Within r2SCAN, tetragonal LuNi in I4₁/amd is found to have a ΔE_f of -0.44 eV per atom. Experiment gives LuNi (Pnma) a formation enthalpy of -94.59 kJ/mol (powder, high-temperature direct synthesis calorimetry).
Within HSE06, orthorhombic ZnTa₂S₄ in Pnnm is found to have a calculated minimum direct energy gap of 1.23 eV.
trigonal CaCuI₃ in P3̄m1 was studied in r2SCAN+rVV10, where its ΔE_f equals -1.16 eV per atom.
Within HSE06, Ca3In2Te4 in P-3m1 is found to have a calculated band gap E_g of 0.90 eV.
Within HSE06, Li2SrMgF6 in R-3 is found to have a calculated band gap E_g of 9.00 eV.
Within HSE06, rhombohedral RbSmTe₂ in R3̄m (remark: 4f levels left out) is found to have a calculated band gap E_g of 1.91 eV.
Within PBE, Fe2Hf5O12 in P-1 is found to have a total magnetic moment per atom of 0.00 μB/atom.
Within r2SCAN+rVV10, tetragonal CsOsTeO₆ in P4₁22 (gap: HSE06, wavelength: 589, thickness: 500) is found to have a calculated Kane energy at the minimum direct band gap of 0.04 eV.
orthorhombic HfTa₂Ir₂B₂ in Cmmm was studied in r2SCAN, where its total magnetic moment per atom equals 0.00 μB/atom.
LaNF in C2/m was studied in r2SCAN+rVV10, where its rigidity modulus equals 58.3 GPa and its Young's modulus equals 150 GPa.
Within PBE, tetragonal FeCo₂B in I4̄ is found to have a largest local moment of 2.28 μB, a spontaneous magnetization of 1.37 T, an absolute spin polarisation at the Fermi level of 43 % and an energetic preference for ferromagnetism over the lowest-lying alternative ordering of 82.4 meV per magnetic atom.
Within PBE, rhombohedral GaAlO₃ in R3c is found to have a bulk modulus K of 214 GPa.
Within r2SCANh, tetragonal Ca₂GeSiN₄ in I4̄ is found to have a ΔE_f of -1.12 eV per atom.
Within HSE06, orthorhombic K₂ZnSe₂ in Ibam is found to have a calculated minimum direct energy gap of 3.30 eV. In the lab, it shows a band gap of 3.4 eV (powder, diffuse reflectance).
triclinic Fe₅CoP₂ in P1 was studied in r2SCAN, where its ΔE_f equals -0.27 eV per atom.
Within PBE, linnaeite (Co₃S₄) is found to have a cell volume per atom of 14.3 Å³/atom. Experiment gives Co3S4 (Fd-3m) a volume of 14.91 Å³/atom (diffraction).